We ran r2SCAN on Rb2Pt(IO3)6 in R-3 and found that its frequency of the highest phonon mode is 833 cm^-1, its highest long-wavelength LO phonon frequency ω_LO is 833 cm^-1, its average phonon frequency is 331 cm^-1, its Debye temperature from the first moment of the phonon density of states is 635 K, its largest phonon band gap is 92 cm^-1 and its vibrational zero-point energy is 61.5 meV per atom.
We ran r2SCAN on MgMnAlS4 in Imma and found that its frequency of the highest phonon mode is 413 cm^-1.
We ran r2SCAN on silver metaantimonate in No. 12 and found that its frequency of the highest phonon mode is 669 cm^-1, its highest long-wavelength LO phonon frequency ω_LO is 656 cm^-1, its average phonon frequency is 337 cm^-1, its Debye temperature from the first moment of the phonon density of states is 646 K, its largest phonon band gap is 94 cm^-1 and its vibrational zero-point energy is 62.6 meV per atom.
We ran r2SCAN on Gd₄O₁₂Zr₃ in No. 1 and found that its frequency of the highest phonon mode is 708 cm^-1, its highest long-wavelength LO phonon frequency ω_LO is 704 cm^-1, its average phonon frequency is 324 cm^-1, its Debye temperature from the first moment of the phonon density of states is 622 K, its largest phonon band gap is 30 cm^-1 and its vibrational zero-point energy is 60.3 meV per atom.
We ran r2SCAN+rVV10 on In₂S₂SeSi in No. 2 and found that its frequency of the highest phonon mode is 558 cm^-1, its average phonon frequency is 178 cm^-1, its Debye temperature from the first moment of the phonon density of states is 342 K, its largest phonon band gap is 83 cm^-1, its vibrational zero-point energy is 33.2 meV per atom and its c_v at 298 K is 0.339 kJ/(kg K).
We ran r2SCAN+rVV10 on BiSe₃Si in No. 148 and found that its frequency of the highest phonon mode is 540 cm^-1, its average phonon frequency is 167 cm^-1, its Debye temperature from the first moment of the phonon density of states is 321 K, its largest phonon band gap is 116 cm^-1, its vibrational zero-point energy is 31.1 meV per atom and its c_v at 298 K is 0.244 kJ/(kg K).
We ran r2SCAN+rVV10 on Sr2ZnP2 in Cmc21 and found that its frequency of the highest phonon mode is 316 cm^-1, its highest long-wavelength LO phonon frequency ω_LO is 316 cm^-1, its average phonon frequency is 167 cm^-1, its Debye temperature from the first moment of the phonon density of states is 321 K, its largest phonon band gap is 9 cm^-1 and its vibrational zero-point energy is 31.1 meV per atom.
When CaSb₂Te₄ in No. 166 is calculated with r2SCAN+rVV10, the frequency of the highest phonon mode is 226 cm^-1, the highest long-wavelength LO phonon frequency ω_LO is 226 cm^-1, the average phonon frequency is 101 cm^-1, the Debye temperature from the first moment of the phonon density of states is 194 K, the largest phonon band gap is 0 cm^-1 and the vibrational zero-point energy is 18.8 meV per atom.
We ran r2SCAN on Mg2ZnF6 in P-3m1 and found that its frequency of the highest phonon mode is 593 cm^-1, its highest long-wavelength LO phonon frequency ω_LO is 593 cm^-1, its average phonon frequency is 305 cm^-1, its Debye temperature from the first moment of the phonon density of states is 585 K, its largest phonon band gap is 0 cm^-1 and its vibrational zero-point energy is 56.7 meV per atom.
When AlIn₂MnS₆ in No. 15 is calculated with r2SCAN, the frequency of the highest phonon mode is 402 cm^-1, the highest long-wavelength LO phonon frequency ω_LO is 388 cm^-1, the average phonon frequency is 215 cm^-1, the Debye temperature from the first moment of the phonon density of states is 412 K, the largest phonon band gap is 0 cm^-1 and the vibrational zero-point energy is 39.9 meV per atom.
When AsRuTa in No. 216 is calculated with r2SCAN, the frequency of the highest phonon mode is 305 cm^-1, the highest long-wavelength LO phonon frequency ω_LO is 305 cm^-1, the average phonon frequency is 184 cm^-1, the Debye temperature from the first moment of the phonon density of states is 353 K, the largest phonon band gap is 0 cm^-1 and the vibrational zero-point energy is 34.2 meV per atom.
When Cu2InAlS4 in I-4 is calculated with r2SCAN, the frequency of the highest phonon mode is 450 cm^-1, the highest long-wavelength LO phonon frequency ω_LO is 450 cm^-1, the average phonon frequency is 220 cm^-1, the Debye temperature from the first moment of the phonon density of states is 422 K, the largest phonon band gap is 58 cm^-1 and the vibrational zero-point energy is 41.0 meV per atom.
When Zr2N2S in P63/mmc is calculated with r2SCAN, the frequency of the highest phonon mode is 704 cm^-1, the highest long-wavelength LO phonon frequency ω_LO is 694 cm^-1, the average phonon frequency is 350 cm^-1, the Debye temperature from the first moment of the phonon density of states is 671 K, the largest phonon band gap is 64 cm^-1 and the vibrational zero-point energy is 65.0 meV per atom.
We ran r2SCAN+rVV10 on BeCu₂GeTe₄ in No. 82 and found that its frequency of the highest phonon mode is 458 cm^-1, its highest long-wavelength LO phonon frequency ω_LO is 451 cm^-1, its average phonon frequency is 169 cm^-1, its Debye temperature from the first moment of the phonon density of states is 324 K, its largest phonon band gap is 185 cm^-1 and its vibrational zero-point energy is 31.4 meV per atom.
When BiCaLaO₆Sr in No. 7 is calculated with r2SCAN, the frequency of the highest phonon mode is 618 cm^-1, the highest long-wavelength LO phonon frequency ω_LO is 618 cm^-1, the average phonon frequency is 286 cm^-1, the Debye temperature from the first moment of the phonon density of states is 548 K, the largest phonon band gap is 36 cm^-1 and the vibrational zero-point energy is 53.1 meV per atom.
When BGa₃Ge₃H₄Na₄O₁₂ in No. 218 is calculated with r2SCAN, the frequency of the highest phonon mode is 2392 cm^-1, the highest long-wavelength LO phonon frequency ω_LO is 2392 cm^-1, the average phonon frequency is 510 cm^-1, the Debye temperature from the first moment of the phonon density of states is 978 K, the largest phonon band gap is 1044 cm^-1 and the vibrational zero-point energy is 94.8 meV per atom.
We ran r2SCAN+rVV10 on As₂Cd₂Sr in No. 164 and found that its frequency of the highest phonon mode is 204 cm^-1, its highest long-wavelength LO phonon frequency ω_LO is 204 cm^-1, its average phonon frequency is 120 cm^-1, its Debye temperature from the first moment of the phonon density of states is 230 K, its largest phonon band gap is 0 cm^-1 and its vibrational zero-point energy is 22.3 meV per atom.
We ran r2SCAN on germanium(II) sulfide in No. 19 and found that its frequency of the highest phonon mode is 333 cm^-1 and its highest long-wavelength LO phonon frequency ω_LO is 333 cm^-1.
When Ba2Ni7F18 in P-1 is calculated with r2SCAN+U, the frequency of the highest phonon mode is 546 cm^-1, the highest long-wavelength LO phonon frequency ω_LO is 546 cm^-1, the average phonon frequency is 270 cm^-1, the Debye temperature from the first moment of the phonon density of states is 517 K, the largest phonon band gap is 0 cm^-1 and the vibrational zero-point energy is 50.1 meV per atom.
When BrF₆O₂Sb in No. 13 is calculated with r2SCAN+rVV10, the frequency of the highest phonon mode is 1011 cm^-1, the highest long-wavelength LO phonon frequency ω_LO is 1011 cm^-1, the average phonon frequency is 311 cm^-1, the Debye temperature from the first moment of the phonon density of states is 596 K, the largest phonon band gap is 267 cm^-1 and the vibrational zero-point energy is 57.8 meV per atom.
When Ac₂Ce₂O₇ in No. 227 is calculated with r2SCAN, the frequency of the highest phonon mode is 630 cm^-1, the average phonon frequency is 258 cm^-1, the Debye temperature from the first moment of the phonon density of states is 495 K, the largest phonon band gap is 87 cm^-1, the vibrational zero-point energy is 48.0 meV per atom and the c_v at 298 K is 0.278 kJ/(kg K).
We ran r2SCAN on As₂CaPd₂ in No. 139 and found that its frequency of the highest phonon mode is 246 cm^-1, its average phonon frequency is 128 cm^-1, its Debye temperature from the first moment of the phonon density of states is 246 K, its largest phonon band gap is 39 cm^-1, its vibrational zero-point energy is 23.9 meV per atom and its c_v at 298 K is 0.298 kJ/(kg K). In the lab, it shows a Debye temperature of 276 K (ThCr2Si2-type, collapsed tetragonal, single crystal, calorimetric, low-temperature heat capacity).
When NASICON-type NTP is calculated with r2SCAN, the frequency of the highest phonon mode is 1247 cm^-1, the highest long-wavelength LO phonon frequency ω_LO is 1247 cm^-1, the average phonon frequency is 488 cm^-1, the Debye temperature from the first moment of the phonon density of states is 937 K, the largest phonon band gap is 301 cm^-1 and the vibrational zero-point energy is 90.8 meV per atom.
When B₄S₇Sr in No. 31 is calculated with r2SCAN, the frequency of the highest phonon mode is 786 cm^-1, the average phonon frequency is 384 cm^-1, the Debye temperature from the first moment of the phonon density of states is 736 K, the largest phonon band gap is 77 cm^-1, the vibrational zero-point energy is 71.4 meV per atom and the c_v at 298 K is 0.621 kJ/(kg K).
When NiSO4 in P21/m is calculated with r2SCAN+U+rVV10, the frequency of the highest phonon mode is 1244 cm^-1, the highest long-wavelength LO phonon frequency ω_LO is 1244 cm^-1, the average phonon frequency is 498 cm^-1, the Debye temperature from the first moment of the phonon density of states is 955 K, the largest phonon band gap is 251 cm^-1 and the vibrational zero-point energy is 92.6 meV per atom.
We ran r2SCAN+rVV10 on CuC₂O₂N₂H₁₀Cl₂ in No. 2 and found that its frequency of the highest phonon mode is 3400 cm^-1, its highest long-wavelength LO phonon frequency ω_LO is 3400 cm^-1, its average phonon frequency is 1131 cm^-1, its Debye temperature from the first moment of the phonon density of states is 2171 K, its largest phonon band gap is 1391 cm^-1 and its vibrational zero-point energy is 210.4 meV per atom.
When Mg(HSeO₃)₂·4H₂O in No. 15 is calculated with r2SCAN+rVV10, the frequency of the highest phonon mode is 3525 cm^-1, the average phonon frequency is 945 cm^-1, the Debye temperature from the first moment of the phonon density of states is 1813 K, the largest phonon band gap is 1148 cm^-1, the vibrational zero-point energy is 175.7 meV per atom and the c_v at 298 K is 0.858 kJ/(kg K).
When Sb3O4Cl in P2/c is calculated with r2SCAN, the frequency of the highest phonon mode is 770 cm^-1, the highest long-wavelength LO phonon frequency ω_LO is 770 cm^-1, the average phonon frequency is 271 cm^-1, the Debye temperature from the first moment of the phonon density of states is 520 K, the largest phonon band gap is 15 cm^-1 and the vibrational zero-point energy is 50.4 meV per atom.
When AlLu₃O₆ in No. 36 is calculated with r2SCAN, the frequency of the highest phonon mode is 808 cm^-1, the highest long-wavelength LO phonon frequency ω_LO is 808 cm^-1, the average phonon frequency is 360 cm^-1, the Debye temperature from the first moment of the phonon density of states is 690 K, the largest phonon band gap is 27 cm^-1 and the vibrational zero-point energy is 66.9 meV per atom.
We ran r2SCAN+U on BaFe₃O₁₂P₃ in No. 74 and found that its frequency of the highest phonon mode is 1163 cm^-1, its highest long-wavelength LO phonon frequency ω_LO is 1159 cm^-1, its average phonon frequency is 459 cm^-1, its Debye temperature from the first moment of the phonon density of states is 880 K, its largest phonon band gap is 246 cm^-1 and its vibrational zero-point energy is 85.3 meV per atom.
We ran r2SCAN on AuLaSn in No. 186 (remark: may be too low, without LO-TO splitting) and found that its frequency of the highest phonon mode is 168 cm^-1.
We ran r2SCAN+rVV10 on PtSnF6 in C2/m and found that its frequency of the highest phonon mode is 699 cm^-1, its highest long-wavelength LO phonon frequency ω_LO is 699 cm^-1, its average phonon frequency is 288 cm^-1, its Debye temperature from the first moment of the phonon density of states is 553 K, its largest phonon band gap is 95 cm^-1 and its vibrational zero-point energy is 53.6 meV per atom.